Simulation summary

Crystal & Symmetry & Method & Remark & Result & measured \\
\hline
Zr6CoAu2 & P-62m, hexagonal & r2SCAN & - & absorptive part of the interband relative permittivity at 3 eV 15; absorptive part of the interband relative permittivity at 5 eV 8.2 & - \\
K3PdH3 & P42/mnm, tetragonal & r2SCAN & - & r2SCAN band gap without spin-orbit coupling 2.06 eV & - \\
Ba6Co6O16F & Cm, monoclinic & r2SCAN+U shifted to the HSE06 gap & - & long-wavelength limit of the optical refractive index n_∞ 2.32; electronic contribution to the dielectric constant 5.37; optical constant n at 589 nm 2.59; long-wavelength refractive-index anisotropy 0.133; birefringence at a wavelength of 589 nm 0.237; direct-transition absorption onset at α = 1 × 10⁴ cm⁻¹ 2.13 eV & - \\
Ti4Rh5Pt4 & I4/m, tetragonal & r2SCAN & - & bulk modulus B_0 231 GPa & - \\
K3TlPd3O8 & C2/m, monoclinic & r2SCAN & - & mean Bader atomic volume of potassium 18.7 Å³; mean Bader atomic volume of thallium 17.2 Å³; mean Bader atomic volume of palladium 13.3 Å³; mean Bader atomic volume of oxygen 13.3 Å³ & - \\
Y2PdAuGa4 & Amm2, orthorhombic & r2SCAN & metallic, and in good metals electrons carry most of the heat & B/G 1.73; longitudinal sound velocity 4.68 km s⁻¹; transverse sound velocity 2.67 km s⁻¹; mean acoustic wave velocity 2.97 km s⁻¹; Debye temperature 334 K; κ_L,min 0.79 W/(m K) & - \\
Sc2Ru3Ga & R-3m & r2SCAN & - & real part ε_1 of the complex permittivity for 633 nm light -7.1; imaginary part of the relative permittivity at 633 nm 26 & - \\
CaAuAl2 & Cmcm, orthorhombic & r2SCAN & - & shear modulus 46.3 GPa; modulus of elasticity 114 GPa; Poisson's ratio σ 0.23; density ρ 6.01 g/cm³; bulk modulus B 67.1 GPa; A_U 0.76 & - \\
Sr2Pt2Ge & Fdd2, orthorhombic & r2SCAN & - & magnitude of e²qQ/h at the Ge site 18.6 MHz; Ge NQR frequency ν_NQR (highest line) 3.07 MHz & - \\
(ClF)(Cl2)2 & Cm, monoclinic & r2SCAN+rVV10 & - & energy separation ΔE to the next valence band 0.12 eV & - \\
ZnSO4 & Pmn21, orthorhombic & HSE06 & - & theoretical band gap E_g 6.2 eV & - \\
TlBaMoF6 & P-31c & r2SCAN+U shifted to the HSE06 gap & - & direct-transition absorption onset at α = 1 × 10⁴ cm⁻¹ 3.21 eV; theoretical onset–gap separation (E_onset − E_gap) 0.40 eV; direct-transition absorption onset at α = 10 × 10⁴ cm⁻¹ 4.66 eV; coefficient of direct absorption for 589 nm light 0.00 per μm; ideal solar cell efficiency for a 0.5 μm thick absorber with direct absorption only 2.1 % & - \\
ScInAl & P-6m2 & r2SCAN & - & absorptive part of the interband relative permittivity at 0.5 eV 28; absorptive part of the interband relative permittivity at 0.75 eV 36; absorptive part of the interband relative permittivity at 1 eV 37; absorptive part of the interband relative permittivity at 1.25 eV 33; absorptive part of the interband relative permittivity at 1.5 eV 28; absorptive part of the interband relative permittivity at 2 eV 18 & - \\
LaAsO3 & R3m, rhombohedral & r2SCAN & - & B/G 4.17; longitudinal sound velocity 3.89 km s⁻¹; transverse sound velocity 1.66 km s⁻¹; mean acoustic wave velocity 1.87 km s⁻¹; Debye temperature 205 K; κ_L,min 0.54 W/(m K) & - \\
C18H16S2 & P-1, triclinic & r2SCAN+rVV10 & - & electric field gradient (EFG) V_zz at sulfur nuclei 18.0 ×10²¹ V/m²; EFG asymmetry parameter η at the S site 0.98; magnitude of e²qQ/h at the S site 30.2 MHz; S NQR frequency ν_NQR (highest line) 17.4 MHz & - \\
BaCeTi2O5 & P4/mmm, tetragonal & r2SCAN+U & - & electric field gradient (EFG) V_zz at barium nuclei 5.27 ×10²¹ V/m²; EFG asymmetry parameter η at the Ba site 0.00; magnitude of e²qQ/h at the Ba site 30.1 MHz; Ba NQR frequency ν_NQR (highest line) 15.0 MHz; electric field gradient (EFG) V_zz at titanium nuclei 2.68 ×10²¹ V/m²; EFG asymmetry parameter η at the Ti site 0.00 & - \\
Ce4CmO10 & I4/mmm, tetragonal & r2SCAN & - & electron effective mass m* 4.20 m_0 & - \\
Y5IrPd4 & P4/mmm, tetragonal & r2SCAN & - & theoretical band gap including spin-orbit coupling 0.00 eV & - \\
C8H8Cl2N4Zn & Ccce, orthorhombic & r2SCAN+rVV10 & - & 1s orbital population per H atom (occupied states) 0.7; occupied H 1s band center relative to the valence band maximum -6.22 eV; 3p orbital population per Cl atom (occupied states) 5.7; occupied Cl 3p band center relative to the valence band maximum -0.74 eV & - \\
Na2Tl2PdO6 & C2/m, monoclinic & r2SCAN & - & average Bader charge of Na 0.88 e; average Bader charge of Tl 1.51 e; average Bader charge of Pd 1.48 e; average Bader charge of O -1.04 e & - \\
Sr6Ge2N & P21/c, monoclinic & r2SCAN & - & C44 25.0 GPa; C55 20.5 GPa; C66 21.9 GPa; C15 -1.1 GPa; C25 -1.4 GPa; C35 2.9 GPa & - \\
Y5Sb4Se & I4/mmm, tetragonal & r2SCAN+rVV10 & - & absorptive part of the interband relative permittivity at 3 eV 9.8; absorptive part of the interband relative permittivity at 5 eV 10 & - \\
Na3TlNp2Te6 & C2/m, monoclinic & r2SCAN+rVV10 & - & first-neighbor distance r(Np–Te) 3.08 Å; first-neighbor distance r(Na–Te) 3.11 Å; first-neighbor distance r(Tl–Te) 3.30 Å & - \\
Sr2MgMoO6 & I4/m, tetragonal & HSE06 & - & theoretical band gap E_g 3.5 eV & band gap = 2.7 eV (powder, diffuse reflectance) \\